crystal  symmetry  system  theory  volume [Å³ per atom]  lab value
Cd3ZnSe4  C2/m  -  PET-OMAD-S (machine-learned potential)  21.3  -
2H-CuYO<sub>2</sub>  -  +1.2% biaxial strain in the (10-10) plane  r2SCAN meta-GGA  15.6  -
monoclinic C<sub>8</sub>H<sub>8</sub>Br<sub>4</sub>  P2<sub>1</sub>/c, No. 14  -  r2SCAN+rVV10+SOC  12.9  volume = 13.40 Å³/atom (173 K, diffraction)
Cs2Ba2PAs  P4mm  -  MACE-MPA-0 (machine-learned potential)  44.2  -
monoclinic CdMgSe<sub>2</sub>  Cm, No. 8  -  HSE06 hybrid DFT  27.6  -
trigonal Zn<sub>7</sub>CaO<sub>8</sub>  P3m1, No. 156  -  r2SCAN meta-GGA  12.5  -
trigonal FeAl<sub>3</sub>Ba<sub>2</sub>O<sub>8</sub>  P3, No. 143  -  DFT (PBEsol)  15.1  -
rhombohedral AgCo<sub>7</sub>Ta<sub>4</sub>  R-3m, No. 166  -1% uniaxial strain along [1-100]  MACE-MPA-0 (machine-learned potential)  13.3  -